DFT results

alpha-GeSe in Pnma, -1.5% strain applied along the [001] axis | GW (G0W0@PBE) | calculated lowest direct bandgap: 1.150 eV; vs measured: unstrained GeSe (orthorhombic layered, Pnma): smallest direct gap = 1.21 eV (300 K, photoreflectance)
MoWCSi in Pmm2, -0.5% biaxial strain parallel to (100) | PET-OMAD-S (machine-learned potential) | elastic strain energy: 0.549 meV per atom | mean in-plane stress (negative in compression): -1.438 GPa
WRe in Cmmm, -2% biaxial strain in the (100) plane | EAM (force field) | V/N: 14.7 Å³/atom
Zn2CdO3 in Cmc21 | DFT (PBE) | distance from oxygen to the furthest atom in its first coordination sphere: 2.255 Å
NiAgIn in P3m1, -1% uniaxial strain along [1-100] | DFT (PBEsol) | unit-cell edge length a: 4.406 Å | unit-cell parameter c: 5.530 Å | crystallographic density Dx: 9.967 g cm⁻³ | average distance from each atom to its closest neighbor: 2.671 Å | minimum first-shell distance around Ni: 2.655 Å | distance from nickel to the furthest atom in its first coordination sphere: 3.254 Å
Zn3N2O8 in P21/c | MACE-MPA-0 (machine-learned potential) | lowest Γ-point phonon frequency excluding acoustic modes (imaginary reported as negative): 10.99 cm-1
VTiHfN3 in I4mm, +2.4% biaxial strain parallel to (001) | r2SCAN+rVV10 | DOS within ~0.2 eV of EF: 0.571 states/eV per atom
BiSbSeTe2, sheet | PBE0@PBE | CBM depth below vacuum: 4.07 eV
AgIn3Au2 in R3m | DFT (PBEsol) | V/N: 22.3 Å³/atom
AgBP2S6, sheet, +0.75% biaxial strain in its plane | PBE0@PBE | calculated lowest direct bandgap: 3.016 eV
HfZr3O8 in P-4m2 | RPBE | calculated bandgap energy: 4.22 eV
Fe2BiSbO6 in Cm, +1% biaxial strain parallel to (100) | PW91 | largest atomic spin magnetic moment: 3.851 μ_B
Ni2Co2Si7Ge in Fmm2 | DFT (PBE) | formation enthalpy: -0.39 eV per atom
WSSe in P-6m2 | optB88-vdW | V/N: 19.9 Å³/atom
MoVS5 in I4mm, external pressure of 4 GPa | DFT (PBE) | calculated bandgap energy: 0.00 eV
AlGaScN3 in P3m1 | r2SCAN meta-GGA | formation enthalpy: -1.29 eV per atom
V2PbSrO6 in Amm2 | PBE+U | unit-cell edge length a: 3.828 Å | b: 7.606 Å | unit-cell parameter c: 9.611 Å
Al3As2Sb in Cm | r2SCAN meta-GGA | orientationally averaged effective hole mass (harmonic average): 0.253 m0
CsCl-type AuLi in Pm-3m | DFT (PBE) | unit-cell edge length a: 3.127 Å | crystallographic density Dx: 11.08 g cm⁻³ | average distance from each atom to its closest neighbor: 2.708 Å
WS3 in Pm-3m | DFT (PBEsol) | crystallographic density Dx: 4.657 g cm⁻³ | average distance from each atom to its closest neighbor: 2.320 Å | unit-cell edge length a: 4.639 Å | average distance from the S site to its 2 nearest neighbors: 2.320 Å
SnCdCu2O4 in P-3m1, -1% strain applied along the [1-100] axis | DFT (PBEsol) | spin polarization ratio near the Fermi energy: -34.76 % | largest atomic spin magnetic moment: 0.176 μ_B | stress along the uniaxial loading direction (positive for tension): -0.874 GPa
3C-SiC, +2% biaxial strain parallel to (111) | RPBE | calculated lowest direct bandgap: 4.428 eV; vs measured: unstrained SiC (3C, F-43m): smallest direct gap = 5.8 eV (X5v-X1c critical point transition, assigned with band calculation, reflectivity)
FeYO3 in Pm-3m | SevenNet-0 (machine-learned potential) (remark: without LO-TO splitting) | highest Γ-point phonon frequency: 730 cm-1
In3AlAs4 in Cm, -1.5% biaxial strain in the (001) plane, other dimensions held | HSE06@PBE | calculated bandgap energy: 1.02 eV
Bi3Sb in Pm | PET-OMat-S (machine-learned potential) | V/N: 35.6 Å³/atom
W2SrBaO8 in I-4 | PET-OMat-S (machine-learned potential) (remark: without LO-TO splitting) | highest Γ-point phonon frequency: 868 cm-1
Mo3TaS8 in Imm2, -1% strain applied along the [001] axis | GFN1-xTB (tight binding) | DOS within ~0.4 eV of EF: 0.296 states/eV per atom | elastic strain energy: 0.821 meV per atom | stress along the uniaxial loading direction (positive for tension): -1.492 GPa
Sn3SSe2 in Cmmm, under +1.2% shear between [100] and [001] | DFT (PBEsol) | elastic strain energy: 0.208 meV per atom | shear stress τ: 0.217 GPa
SrCo2P2 in I4/mmm | r2SCAN meta-GGA | DOS within ~0.2 eV of EF: 0.547 states/eV per atom | spin polarization ratio near the Fermi energy: 31.75 % | largest atomic spin magnetic moment: 0.451 μ_B
PtSnSe4 in C2/m, +2.4% biaxial strain parallel to (100) | PBE+D3(BJ) | distance from selenium to the furthest atom in its first coordination sphere: 2.748 Å | perpendicular strain ε⊥ along the (100) normal: -4.702 %
GeS, sheet | revPBE | CBM depth below vacuum: 3.05 eV
CrS2 in P-3m1 | rev-vdW-DF2 | V/N: 16.8 Å³/atom